Task: estimate the TM result for the (010) surface of Hf2TiMoN2 (Amm2) (3.7 Å film).
Answer: WF 3.85 eV

Task: estimate the SOGGA result for the (100) surface plane of tetragonal ErCu₂Si₂ (I4/mmm) (3.9 Å thick film).
Answer: WF 4.01 eV

Task: estimate the AM05 result for NaCl-type KI.
Answer: arithmetic mean of the Voigt and Reuss shear moduli 5.70 GPa, VRH Young's modulus 14.43 GPa, elastic tensor component C11 24.18 GPa, elastic tensor component C12 3.31 GPa, elastic tensor component C44 3.71 GPa and Poisson's ratio (Voigt–Reuss–Hill average) 0.266
Measurements on it find a shear modulus of 6.2 GPa (cubic), a Young's modulus of 14 GPa, a C11 of 26.7 GPa (adiabatic), a C12 of 4.5 GPa (cubic, single crystal, 300 K), a C44 of 3.7 GPa (295 K) and a Poisson's ratio of 0.282 (298 K, adiabatic, Hill average of single-crystal elastic constants, ultrasonic).

Task: estimate the HSE06 hybrid DFT result for trigonal ordered Mg₀.₁₂₅Cd₀.₈₇₅Se₀.₅Te₀.₅ (P3m1) (distant dopant pair).
Answer: lattice parameter a 8.965 Å, lattice constant c 14.62 Å and closest separation of the Mg atom pair 6.184 Å

Task: estimate the r²SCAN+rVV10 result for the (101) surface plane of tetragonal IrCoGe₄ (P4/mmm) (10.0 Å thick film).
Answer: theoretical energy band gap 0.00 eV

Q: What does r2SCAN meta-GGA give for GaS (Pnnm)?
A: The atomic volume is 22.8 Å3/atom.
In experiments on GaS (P63/mmc), the volume is 21.57 Å³/atom (diffraction).

Q: What does HSE06 hybrid DFT give for the (10-10) surface of Y3Rh2Au3 (P-62m) (6.2 Å film)?
A: The WF is 3.45 eV.

Q: What does HSE12s give for the point defect Sn_Al in A15 V₃Al (1 in every 8 substituted)?
A: The average DOS within approximately ±0.4 eV of the Fermi level is 0.992 states/eV per atom.

Task: estimate the DFT-LDA result for monoclinic TiPtS₂Se₂ (Pm).
Answer: theoretical largest eigenvalue gap in the neighborhood of the Fermi level 0.388 eV and theoretical energy gap between occupied and unoccupied states 0.388 eV

Q: What does HSE06 hybrid DFT give for the (100) surface plane of tetragonal BeZn₃S₄ (I4̄2m) (13.1 Å thick film)?
A: The ionization potential (IP) is 7.06 eV.

Q: What does r²SCAN+D3(BJ) give for the (100) surface plane of orthorhombic ScAgSe₂ (P2₁2₁2₁) (9.9 Å thick film)?
A: The theoretical energy band gap is 1.23 eV.

Q: What does DFT-LDA give for SnGe2 (Cm)?
A: The average DOS within approximately ±0.4 eV of the Fermi level is 0.097 states/eV per atom.